DFT results

PBEsol0 run on cubic CsGeI3 (Pm-3m) finished: calculated band gap Eg = 1.52 eV; vs measured: CsGeI3 (R3m): band gap = 1.63 eV
MACE-MPA-0+D3(BJ) (machine-learned potential) run on Na2Te (Fm-3m), +2.4% uniaxial strain along [111] finished: volume per atom = 30.8 Å3/atom; vs measured: unstrained Na2Te (Fm-3m): volume = 32.60 Å³/atom (diffraction)
PBE run on SnSi4 (Cm, No. 8), +0.5% (010) biaxial strain finished: longest Sn–X distance (X = first-shell neighbor) = 2.628 Å, out-of-plane strain normal to (010) = -0.237 %
MACE-MPA-0 (machine-learned potential) run on In6P5N (P31m, No. 157) finished: volume per atom = 24.3 Å3/atom